Calculated properties

We ran GAM on HfZr2Ni4Ge2Si2 (Immm) and found that its DOS near E_F (about ±0.4 eV) is 0.443 states/eV per atom and its Zr3Ni4Ge2Si2–Hf3Ni4Ge2Si2 mixing energy (Immm endmembers as reference) is 13.95 meV atom⁻¹. We ran r²SCAN on lithium at the gold position (12-fold site) in MgAu5Bi (P4/mmm) (1-in-20 replacement) and found that its DOS near E_F (about ±0.4 eV) is 0.340 states/eV per atom. We ran GGA-PBEsol on palladium at the gold position in Au12Ge (Im-3) (1-in-24 replacement) (remark: doubtful) and found that its DOS near E_F (about ±0.4 eV) is 0.358 states/eV per atom. We ran r²SCAN on bismuth at the selenium position (next to 3 Zr) in Zr2TiSe3Te3 (Cm) (1-in-9 replacement) and found that its DOS near E_F (about ±0.4 eV) is 0.314 states/eV per atom. When Sc6ON4 (C2/m) is calculated with GGA-PBEsol, the DOS near E_F (about ±0.4 eV) is 0.272 states/eV per atom, the G_H is 131.1 GPa, the isotropic Young's modulus in the Voigt–Reuss–Hill (VRH) scheme is 314.0 GPa, the frequency of the highest optical mode at Γ in the computed cell is 564.5 cm⁻¹, the Sc6N5–Sc6O5 mixing energy (C2/m endmembers as reference) is -39.91 meV atom⁻¹ and the ν_H is 0.198. When silver at the copper position (4-fold site) in La2PdCu3Al4 (C222) (1-in-9 replacement) is calculated with HISS, the DOS near E_F (about ±0.4 eV) is 0.510 states/eV per atom. Experiment gives Fe3S4 (Fd-3m) an ordered moment of 3 μB (for Fe, 10 K, neutron powder diffraction). We ran PBEsol+SOC on Fe3S4 (C2/m) and found that its DOS near E_F (about ±0.4 eV) is 0.843 states/eV per atom, its maximum atom-resolved spin moment is 1.161 Bohr magnetons and its maximum on-site orbital magnetic moment (absolute value) is 0.024 Bohr magnetons. We ran DFT-LDA on Cd4SnSe2Te3 (C2) and found that its DOS near E_F (about ±0.4 eV) is 0.207 states/eV per atom. We ran r²SCAN on Co2Ga2Sn (P-3m1) and found that its DOS near E_F (about ±0.4 eV) is 0.705 states/eV per atom. We ran r²SCAN on germanium at the iron position in FeIr3 (Pm-3m) (1-in-8 replacement) and found that its DOS near E_F (about ±0.4 eV) is 0.871 states/eV per atom, its spin polarization near E_F is 21.26 %, its total spin moment per cell is 25.81 Bohr magnetons and its maximum atom-resolved spin moment is 3.260 Bohr magnetons. We ran GGA-PBEsol on neutral tantalum on the titanium site in Ti2Ta4Nb (P-1) (35 atoms per supercell) and found that its DOS near E_F (about ±0.4 eV) is 1.439 states/eV per atom. We ran HSE03 on Hf3PtS4Te4 (P2/m) and found that its DOS near E_F (about ±0.4 eV) is 0.217 states/eV per atom. When Hf4Ti2Si3Ge (Cm) is calculated with GGA-PBEsol, the DOS near E_F (about ±0.4 eV) is 0.663 states/eV per atom and the Hf2TiSi2–Hf2TiGe2 mixing energy (C2/m endmembers as reference) is 11.07 meV atom⁻¹. When Ag2Cu7 (C2/m) is calculated with GGA-PBEsol, the DOS near E_F (about ±0.4 eV) is 0.296 states/eV per atom. We ran r²SCAN on neutral iron on the nickel site in FePtNi2 (P4/mmm) (32 atoms per supercell) and found that its DOS near E_F (about ±0.4 eV) is 0.604 states/eV per atom, its spin polarization near E_F is -60.05 %, its total spin moment per cell is 44.37 Bohr magnetons and its maximum atom-resolved spin moment is 3.364 Bohr magnetons. We ran r²SCAN on iodine at the sulfur position (site 6 of 7) in Ta3WS7Se (Cm) (1-in-21 replacement) and found that its DOS near E_F (about ±0.4 eV) is 0.472 states/eV per atom. When a neutral vacant rubidium site in Rb2NaVF6 (Fm-3m) (30 atoms per supercell) is calculated with r²SCAN, the DOS near E_F (about ±0.4 eV) is 0.268 states/eV per atom, the spin polarization near E_F is 100 %, the total spin moment per cell is 5 Bohr magnetons and the maximum atom-resolved spin moment is 1.663 Bohr magnetons. When a neutral vacant platinum site in Ca2PtPdSn4 (Amm2) (32 atoms per supercell) is calculated with r²SCAN, the DOS near E_F (about ±0.4 eV) is 0.344 states/eV per atom. We ran HSE on CaZn (P6_3/mmc) and found that its DOS near E_F (about ±0.4 eV) is 0.597 states/eV per atom. We ran r²SCAN+D3(BJ)-ATM on a neutral H interstitial in La4RhO7 (C2/m) (36-atom cell) and found that its DOS near E_F (about ±0.4 eV) is 0.177 states/eV per atom. When a neutral vacant barium site (14-fold site) in Ba4CaInAl5 (P-6m2) (44 atoms per supercell) is calculated with GGA-PBEsol, the DOS near E_F (about ±0.4 eV) is 0.659 states/eV per atom. We ran r²SCAN on AgCuO2 (P6_3/mmc) and found that its DOS near E_F (about ±0.4 eV) is 0.209 states/eV per atom, its spin polarization near E_F is 43.85 % and its maximum atom-resolved spin moment is 0.979 Bohr magnetons. When IrPtGe2Si2 (C2/m) is calculated with GGA-PBEsol, the DOS near E_F (about ±0.4 eV) is 0.247 states/eV per atom. We ran r²SCAN on zinc at the niobium position in Nb3In (Pm-3n) (1-in-24 replacement) and found that its DOS near E_F (about ±0.4 eV) is 1.010 states/eV per atom.